Calculated properties

In experiments on MoTe2 (P63/mmc), the band gap is 0.88 eV (2H, 300 K, infrared measurement at ambient conditions). At the HSE06 level, 2H-MoTe<sub>2</sub> shows a calculated E<sub>g</sub> of 1.17 eV.
According to LDA, ordered Ga<sub>0.5</sub>Al<sub>0.5</sub>As<sub>0.5</sub>Sb<sub>0.5</sub> (space group #160) (under +6.75% shear between [0001] and [1-100]) has a calculated E<sub>g</sub> of 0.00 eV.
When Si (Ia-3) is measured, the band gap is 0.03 eV (far-infrared transmission). According to LDA (VWN), Si (space group Ia-3) has a calculated E<sub>g</sub> of 0.00 eV.
At the HSE06@PBE level, InGaAl2O6 (space group Cm) shows a calculated E<sub>g</sub> of 4.39 eV.
At the PBE level, KBiZr<sub>2</sub>O<sub>6</sub> (space group #12) (ε<sub>biax</sub> = -0.75% in the (010) plane) shows a calculated E<sub>g</sub> of 3.08 eV.
According to GW (G₀W₀@PBE), Li6NBr3 (space group I4/m) (started as I4/m) has a calculated E<sub>g</sub> of 3.70 eV.
As measured, AlSb (phase not stated) has a band gap of 1.6 eV (indirect, conduction minimum at X). At the HSE06@PBE level, wurtzite AlSb (space group P63mc) shows a calculated E<sub>g</sub> of 1.51 eV.
At the PBE level, InSc<sub>2</sub>N<sub>3</sub> (space group #164) (lattice parameters set to YSc<sub>2</sub>N<sub>3</sub> values) shows a calculated E<sub>g</sub> of 0.99 eV.
According to PBEsol, Ta<sub>5</sub>TiC<sub>3</sub>Si<sub>3</sub> (space group #8) (ε<sub>biax</sub> = -0.75% in the (001) plane) has a calculated E<sub>g</sub> of 0.00 eV.
According to PBE+D3(BJ), Nb2Re2Se7Te (space group Pm) has a calculated E<sub>g</sub> of 0.00 eV.
According to mBJ, ordered CdHf<sub>0.5</sub>Zr<sub>0.5</sub>O<sub>3</sub> (space group #146) has a calculated E<sub>g</sub> of 4.26 eV.
At the PW91 level, AuInSn (space group Cm) (+2% biaxial strain in the (001) plane) shows a calculated E<sub>g</sub> of 0.00 eV.
When SiC (P63mc) is measured, the band gap is 3.2 eV (2H). At the HSE06@PBE level, wurtzite SiC (B4-type starting model) shows a calculated E<sub>g</sub> of 3.20 eV.
In experiments on unstrained SiSe2 (phase not stated), the band gap is 2.4 eV. At the HSE06@PBE level, SiSe2 (space group Ibam) (+1.5% biaxial strain in the (100) plane, other dimensions held) shows a calculated E<sub>g</sub> of 2.44 eV.
According to r2SCAN, a sheet of MnMgSSe (lattice parameters set to MnFeSSe values) has a calculated E<sub>g</sub> of 0.00 eV.
As measured, ScNbO4 (monoclinic wolframite-type, P2/c) at ambient pressure has a band gap of 4.8 eV (powder, UV-vis diffuse reflectance). At the HSE06 level, ScNbO<sub>4</sub> (space group #115) (at 12 GPa) shows a calculated E<sub>g</sub> of 3.31 eV.
At the PBEsol level, WTeMoO9 (space group P2/m) shows a calculated E<sub>g</sub> of 0.25 eV.
At the PBEsol+D3(BJ) level, ordered GaTe<sub>0.25</sub>Se<sub>0.25</sub>S<sub>0.5</sub> (space group #156) (ε<sub>biax</sub> = -1% in the (0001) plane) shows a calculated E<sub>g</sub> of 0.30 eV.
At the PBE level, Hf3SnO8 (space group Amm2) shows a calculated E<sub>g</sub> of 2.83 eV.
Measurements on unstrained SrS (Fm-3m) find a band gap of 4.1 eV (298 K). At the PBE+D3 level, B1 SrS (ε<sub>biax</sub> = +1.2% in the (110) plane) shows a calculated E<sub>g</sub> of 2.84 eV.
According to r2SCAN, Sr<sub>2</sub>ScNbO<sub>6</sub> (space group #123) has a calculated E<sub>g</sub> of 1.16 eV.
According to LDA, Zr<sub>2</sub>PtNiSi<sub>4</sub> (space group #6) (ε<sub>biax</sub> = -2% in the (001) plane) has a calculated E<sub>g</sub> of 0.00 eV.
According to SCAN, B2 ScAg (space group Pm-3m) has a calculated E<sub>g</sub> of 0.00 eV.
At the PBE level, FeMn<sub>3</sub>Te<sub>4</sub> (space group #12) shows a calculated E<sub>g</sub> of 0.00 eV.